Calculated properties

B3 AlP, +2.4% biaxial strain in the (110) plane / PBE+D3(BJ) / V/N 20.9 Å3/atom
monoclinic Ti2HfSiO8 (Pm, no. 6), +3% uniaxial strain along [010], other dimensions held / GLLB-SC / mh* (harmonic average over directions) 2.062 mₑ
tetragonal ThSbSe (P4/nmm, no. 129) / DFT (PBEsol) (remark: without LO-TO splitting) / highest optical phonon frequency at Γ 175 1/cm
tetragonal ordered SnSe0.75Te0.25 (P4mm, no. 99) / DFT-LDA / E_form -0.33 eV/atom
Mg2Al5 (I4/mmm), +2.4% uniaxial strain along [110] / DFT (PBEsol) / calculated energy band gap 0.00 eV
cubic ordered InSb0.75P0.25 (P-43m, no. 215), on the lattice of In4As3P / PBE+D3(BJ) / calculated smallest direct gap 0.224 eV
trigonal ordered W0.5Mo0.5S1.75Se0.25 (P3m1, no. 156), -2% biaxial strain in the (0001) plane / GFN1-xTB (tight binding) (remark: doubtful: it relaxed to a cell whose proportions differ from the given one's by over 8%) / mh* (harmonic average over directions) 1.208 mₑ / ΔE vs. the undeformed cell 9.424 meV/atom / mean biaxial stress (tension positive) -4.480 GPa
monoclinic ordered Hf0.75Zr0.25Se0.75S0.25Te (Cm, no. 8), -0.8% uniaxial strain along [010] / DFT-LDA / D(E) averaged from about 0.4 eV below to about 0.4 eV above EF 0.238 states/eV per atom
CuMg4As3 (P-6m2) / DFT-LDA (remark: doubtful: it includes the strain energy of another functional's geometry) / E_form -0.23 eV/atom
monoclinic Ni2CoIrSi4 (Pm, no. 6), +1.2% biaxial strain in the (001) plane / DFT (PBEsol) / longest center-to-vertex distance in the Co coordination polyhedron 2.753 angstrom / strain component in the direction normal to (001) -1.186 %
trigonal ZrSe2 (P-3m1, no. 164), at 3 GPa / HSE06 hybrid DFT / calculated energy band gap 0.53 eV; vs experimental value: ZrSe2 (1T, P-3m1) at ambient pressure: band gap = 1.1 eV
tetragonal GaMn2CrN (P4/mmm, no. 123), -1% biaxial strain in the (001) plane / PET-OMat-S (machine-learned potential) / ΔE vs. the undeformed cell 2.174 meV/atom / mean biaxial stress (tension positive) -3.353 GPa
hexagonal ordered Si0.5Ge0.5 (P6_3/mmc, no. 194) / GFN1-xTB (tight binding) / D(E) averaged from about 0.2 eV below to about 0.2 eV above EF 0.460 states/eV per atom / Fermi velocity averaged over the Fermi surface 6.460 10⁵ m/s / total-energy difference E − E_Cm 369.9 meV/atom
cubic NbYBa2O6 (Fm-3m, no. 225), +0.5% biaxial strain in the (111) plane / DFT (PBE) / V/N 15.5 Å3/atom; vs experimental value: unstrained NbYBa2O6 (Fm-3m): volume = 14.99 Å³/atom (diffraction)
cubic SnBaO3 (Pm-3m, no. 221), +0.75% uniaxial strain along [110] / DFT (PBE) / calculated smallest direct gap 1.009 eV; vs experimental value: unstrained SnBaO3 (Pm-3m): smallest direct gap = 3.5 eV (single crystal, onset of direct absorption, approximate, ellipsometry)
Sn3S5Se (P3m1) / GW (G0W0 from PBE) / calculated smallest direct gap 1.909 eV
rhombohedral GaCuO2 (R3m, no. 160) / DFT (PBE) / D(E) averaged from about 0.2 eV below to about 0.2 eV above EF 0.357 states/eV per atom
orthorhombic Pb3Si5 (Amm2, no. 38) / MACE-MPA-0 (machine-learned potential) / arithmetic mean of the Voigt and Reuss shear moduli 9.84 GPa / VRH Young's modulus 27.54 GPa
LuYCl6, 2D slab, +1.5% biaxial strain in its plane / DFT (PBEsol) / ΔE vs. the undeformed cell 1.763 meV/atom / mean in-plane 2D stress (positive = tensile) 0.378 N/m
rhombohedral Hf5C2N3 (R-3m, no. 166), +1.2% biaxial strain in the (0001) plane / DFT (PBE) / D(E) averaged from about 0.2 eV below to about 0.2 eV above EF 0.229 states/eV per atom / ΔE vs. the undeformed cell 5.690 meV/atom / mean biaxial stress (tension positive) 6.275 GPa
CdZn2S3 (P3m1), +1.2% biaxial strain in the (0001) plane / GW (G0W0 from PBEsol) / calculated energy band gap 2.18 eV
rhombohedral B2NP (R3m, no. 160) / DFT-LDA (remark: doubtful: the gap is so narrow that the bands may be crossed or inverted) / calculated smallest direct gap 1.540 eV
rhombohedral SnAs2Se2Te2 (R3m, no. 160), on the lattice of SnSb2Se2Te2 / rev-vdW-DF2 / calculated energy band gap 0.00 eV
orthorhombic CoLaO3 (Imma, no. 74), no spin / DFT (PBEsol) / energy difference ΔE relative to the calculation started from ferromagnetic (FM) order -12.51 meV per Co atom